First-principles data

When Ag4Al3 (space group Immm) is calculated with EAM (force field) (remark: doubtful: it relaxed to a cell whose proportions differ from the given one's by over 8%), the volume is 16.7 Å³/atom.

We ran r²SCAN on PdPtOCl2 (space group C2/c) and found that its volume is 20.4 Å³/atom.

We ran SevenNet-l3i5+D3(BJ) (machine-learned potential) on Hg2Ge2P3As (space group C2) and found that its volume is 23.2 Å³/atom.

We ran r²SCAN+D3(BJ)-ATM+SOC on BaIrGa2 (space group P6_3/mmc) and found that its volume is 23.4 Å³/atom.

We ran SCAN on InGa3As2P2 (space group Pmm2) and found that its volume is 22.7 Å³/atom.

When CsK2CdF5 (space group Immm) is calculated with SOGGA, the volume is 19.3 Å³/atom.

When Ti2CoIrAs2 (space group P-4m2) is calculated with r²SCAN, the volume is 15.8 Å³/atom.

We ran GGA-PBEsol on Nb2VGe6 (space group C222) and found that its volume is 15.4 Å³/atom.

When Ba3Ag2Zn4 (space group C2/m) is calculated with r²SCAN, the volume is 28.7 Å³/atom.

We ran PET-OMat-S (machine-learned potential) on V3PtN (space group C2/m) and found that its volume is 12.1 Å³/atom.

When LiMgLa2Rh2Si4 (space group C222) is calculated with rev-vdW-DF2, the volume is 18.3 Å³/atom.

When V3MoRu12 (space group Imm2) is calculated with GGA-PBEsol, the volume is 13.4 Å³/atom.

We ran MACE-MPA-0 (machine-learned potential) on W5Ta3Mo (space group Imm2) and found that its volume is 16.7 Å³/atom.

We ran GGA-PBEsol on Y2Pd6Sb3 (space group P-62m) and found that its volume is 19.9 Å³/atom.

When In8N2As4BiSb (space group Cm) is calculated with PET-OMAD-S (machine-learned potential), the volume is 26.4 Å³/atom.

When La2Zr2BiSb (space group Fmm2) is calculated with SG4, the volume is 27.6 Å³/atom.

We ran PET-MAD-S 1.6 (machine-learned potential) on Li4CaSb2 (space group R-3m) and found that its volume is 21.9 Å³/atom.

When Ce2S3O (space group Pn-3m) is calculated with r²SCAN, the volume is 21.1 Å³/atom.

When Cs2GeCl4Br2 (space group I4/mmm) is calculated with HSE06, the volume is 33.7 Å³/atom.

When La2PtAs (space group Cmcm) is calculated with r²SCAN, the volume is 27.6 Å³/atom.

When Au3Cu (space group I4/mmm) is calculated with GGA-PBEsol, the volume is 15.7 Å³/atom. As measured, Au3Cu (Pm-3m) has a volume of 17.07 Å³/atom (diffraction).

We ran r²SCAN on Eu2PtCuAl4 (space group Pm) and found that its volume is 20.5 Å³/atom.

When V3Ru (space group Cmcm) is calculated with PET-MAD-S 1.6 (machine-learned potential), the volume is 13.2 Å³/atom.

We ran HSE06 on Sn2Ge2TeSe3 (space group Cm) and found that its volume is 26.5 Å³/atom.

We ran PET-OMat-S (machine-learned potential) on La2Ru2Cd (space group Immm) and found that its volume is 23.7 Å³/atom.

When IrCo2Al (space group P4/mmm) is calculated with r²SCAN+rVV10, the volume is 11.8 Å³/atom.

We ran EAM (force field) on Pd8Au (space group I4/mmm) and found that its volume is 15.0 Å³/atom.

We ran SOGGA on BaLiBiTe3 (space group P21/m) and found that its volume is 32.9 Å³/atom.

We ran r²SCAN on TaTi5Fe2 (space group P-4m2) and found that its volume is 14.9 Å³/atom.

When Sc6Ag5Sn (space group Immm) is calculated with GGA-PBEsol, the volume is 19.8 Å³/atom.

We ran GGA-PBEsol on W2Pd12InGa (space group I4/mmm) and found that its volume is 14.8 Å³/atom.

When Ti6CN3 (space group P2_1/m) is calculated with PET-OMat-S (machine-learned potential), the volume is 11.3 Å³/atom.